Calculated properties

AM05 gives RbCo2As2 (I4/mmm) a calculated band gap of 0.0 eV.
r2SCAN gives NaBiTe2 (I41/amd) a calculated band gap of 0.6 eV.
Measurements on MoSSe (P3m1) find a band gap of 1.96 eV (film, 1 layer, 13 K, scanning tunnelling spectroscopy). HSE06 gives MoSSe (P-3m1) a calculated band gap of 1.1 eV.
HSE06@PBE gives HgMg3S2Se2 (P3m1) (-3% (11-20) biaxial strain, out-of-plane dimension fixed) a calculated band gap of 2.2 eV.
PBE gives Al3GaB2N6 (P1) (constrained to the Al3InB2N6 lattice) a calculated band gap of 4.1 eV.
r2SCAN predicts that CuAlC2O6 (R-3) has a calculated band gap of 1.5 eV.
WC predicts that PbCuO2 (P4/nmm) has a calculated band gap of 0.0 eV.
WC predicts that AlGaMgO4 (R3m) has a calculated band gap of 2.9 eV.
Experiment gives AlP (F-43m) a band gap of 2.45 eV (300 K, indirect absorption edge). r2SCAN gives wurtzite aluminum monophosphide a calculated band gap of 2.3 eV.
HSEsol predicts that ZnCl2 (zinc(II) chloride) (R-3m) has a calculated band gap of 5.3 eV.
In experiments on CuCrO2 (R-3m) at ambient pressure, the band gap is 3.2 eV. HSE03 gives CuCrO2 (C2/m) (at 20 GPa) a calculated band gap of 2.8 eV.
r2SCAN predicts that GeZr3O8 (I4/mmm) (on the lattice of NbZr3O8) (remark: doubtful: the gap is so narrow that the bands may be crossed or inverted) has a calculated band gap of 0.1 eV.
RPBE gives PdPtCo2O4 (C2/m) (biaxially strained by +3% in the (100) plane) a calculated band gap of 0.0 eV.
PBE predicts that CaB2SnO6 (R-3) (biaxially strained by -0.5% in the (10-10) plane) has a calculated band gap of 3.7 eV.
r2SCAN0 predicts that Mg2AsI (P3m1) (biaxially strained by -0.75% in the (10-10) plane) has a calculated band gap of 3.4 eV.
Measurements on unstrained MgSiO3 (enstatite, Pbca) find a band gap of 8.8 eV (300 K, normal-incidence specular reflectance). r2SCAN predicts that akimotoite (MgSiO3) (R-3) (+1.5% biaxial strain in the (0001) plane) has a calculated band gap of 6.7 eV.
LDA gives Ta3CN2 (Amm2) a calculated band gap of 0.0 eV.
PBE0@PBE gives Ga3AlPAs3 (Cm) (biaxially strained by +0.8% in the (010) plane) a calculated band gap of 2.3 eV.
B3LYP predicts that SnZn3O4 (C2/m) has a calculated band gap of 2.0 eV.
PBE predicts that SrFe2P4O14 (P-1) (treated as non-magnetic) has a calculated band gap of 0.0 eV.
PBEsol gives Ti3Co2NiSi3 (Amm2) (+1.5% uniaxial strain along [100]) a calculated band gap of 0.0 eV.
HSE06 gives ScInO3 (R-3c) a calculated band gap of 3.5 eV.
r2SCAN predicts that W2Mo (Cmme) (biaxially strained by +1.2% in the (001) plane) has a calculated band gap of 0.0 eV.
PBE gives SnGeSiO6 (P2) a calculated band gap of 2.8 eV.
GLLB-SC gives Al5InSb6 (P31m) (biaxially strained by +2% in the (0001) plane) a calculated band gap of 1.3 eV.
PBEsol gives Sr2ZrHfO6 (I4/m) a calculated band gap of 3.9 eV.
PBE0@PBE predicts that cubic caesium hexafluoroaluminate (uniaxially strained by +1% along [110]) has a calculated band gap of 9.6 eV.
As measured, Ba2ZrTiO6 (alloy, Pm-3m) has a band gap of 3.3 eV (diffuse reflectance). PBEsol predicts that Ba2ZrTiO6 (Amm2) has a calculated band gap of 2.7 eV.
rSCAN predicts that BaSr2Ti2SnO9 (P3m1) has a calculated band gap of 2.8 eV.
PBEsol predicts that MnB4 (manganese tetraboride) (Immm) ((001)-layered antiferromagnetic order) has a calculated band gap of 0.0 eV.
LDA gives W3Mo5 (Cmm2) (uniaxially strained by +2.4% along [100]) a calculated band gap of 0.0 eV.
r2SCAN gives ScBa2Cu3O7 (Pmmm) (at 4 gigapascals) a calculated band gap of 0.0 eV.